{"compound": "Ba2Au4Sn2SeS5Te2", "space_group": "P1", "method": "M06-SX", "calculated band gap [eV]": 1.57}
{"compound": "C₅H₁₃O₃P", "space_group": "P2₁/c, monoclinic", "method": "HSE06+D3", "calculated band gap [eV]": 6.59}
{"compound": "Ca₃V₂O₈", "space_group": "C2, monoclinic", "system": "lattice parameters set to Sr₃V₂O₈ values", "experiment": "unstrained Ca3V2O8 (R3c): optical gap = 3.5 eV (fundamental absorption boundary, optical absorption)", "method": "AM05", "calculated band gap [eV]": 3.47}
{"compound": "Sb4As2SeS2", "space_group": "P-1", "system": "P-1 order", "method": "HSEsol", "calculated band gap [eV]": 0.00}
{"compound": "InAl3Te4", "space_group": "P63mc", "method": "B1WC", "calculated band gap [eV]": 1.47}
{"compound": "ZnTe", "space_group": "P6₃mc, hexagonal", "system": "P63mc configuration 1 prior to optimization", "experiment": "ZnTe (F-43m): band gap = 2.39 eV (2 K)", "method": "r²SCAN", "calculated band gap [eV]": 1.80}
{"compound": "RhSn₂", "space_group": "Cmce, orthorhombic", "system": "ε_biax = +1% in the (010) plane", "experiment": "unstrained RhSn2 (C16, I4/mcm): band gap = 0 eV (a metal, no gap)", "method": "HSE06", "calculated band gap [eV]": 0.00}
{"compound": "C₅H₄N₂O₃S₂", "space_group": "P-1, triclinic", "system": "at 4 GPa", "method": "HISS", "calculated band gap [eV]": 3.19}
{"compound": "bcc Ar", "experiment": "Ar (solid, Fm-3m): band gap = 14.16 eV (4.2 K, exciton absorption series limit)", "method": "WC", "calculated band gap [eV]": 8.79}
{"compound": "Ca2Cu2ZnO2S2", "space_group": "I4/mmm", "method": "HSE06", "calculated band gap [eV]": 2.18}
{"compound": "Hf3S5Te", "space_group": "P3m1", "system": "+2.4% biaxial strain in the (0001) plane", "method": "rev-vdW-DF2", "calculated band gap [eV]": 0.00}
{"compound": "NaCuC₂", "space_group": "P4/mmm, tetragonal", "method": "r2SCAN0", "calculated band gap [eV]": 2.94}
{"compound": "Sn4GeSi3", "space_group": "P3m1", "system": "at 1 GPa", "method": "HSE06", "calculated band gap [eV]": 0.00}
{"compound": "Hf₂ZrSnO₈", "space_group": "P-42m, tetragonal", "method": "AM05", "calculated band gap [eV]": 3.99}
{"compound": "InSb", "space_group": "Cmcm, orthorhombic", "system": "+3% shear, axes [010] and [100]", "experiment": "unstrained InSb (zincblende, F-43m): band gap = 0.17 eV (300 K)", "method": "PBEsol", "calculated band gap [eV]": 0.00}
{"compound": "ordered Hf₀.₅Zr₀.₅O₂", "space_group": "Cmmm, orthorhombic", "system": "+2.25% shear, axes [100] and [001]", "method": "HSE06", "calculated band gap [eV]": 5.32}
{"compound": "wolframite-type NiMoO₄", "experiment": "band gap = 1.7 eV (polycrystal, 295 K, optical reflectance edge)", "method": "HSE06", "calculated band gap [eV]": 3.10}
{"compound": "pyrochlore-type In₂Si₂O₇", "method": "HSE06", "calculated band gap [eV]": 3.79}
{"compound": "ordered Cs₀.₅Na₀.₅Br", "space_group": "P4/nmm, tetragonal", "system": "ε_biax = -1.5% in the (001) plane", "method": "rev-vdW-DF2", "calculated band gap [eV]": 3.70}
{"compound": "C₂H₃AuClN", "space_group": "P2₁/m, monoclinic", "system": "at 0.5 GPa", "method": "GW (G₀W₀@r2SCAN)", "calculated band gap [eV]": 5.50}
{"compound": "LaAgSbF", "space_group": "P4/nmm, tetragonal", "system": "uniaxially strained by -1% along [001]", "method": "HSEsol", "remark": "doubtful: the gap is so narrow that the bands may be crossed or inverted", "calculated band gap [eV]": 0.13}
{"compound": "CaPdPb₄", "space_group": "Cmcm, orthorhombic", "system": "lattice parameters set to CaPdIn₄ values", "method": "PBEsol", "calculated band gap [eV]": 0.00}
{"compound": "Ru₂AgCu₃", "space_group": "Amm2, orthorhombic", "system": "uniaxially strained by +1.5% along [001]", "method": "HISS", "calculated band gap [eV]": 0.00}
{"compound": "TiSn₃S₆Se₂", "space_group": "C2, monoclinic", "system": "ε_biax = -0.8% in the (100) plane", "method": "r²SCAN", "calculated band gap [eV]": 0.48}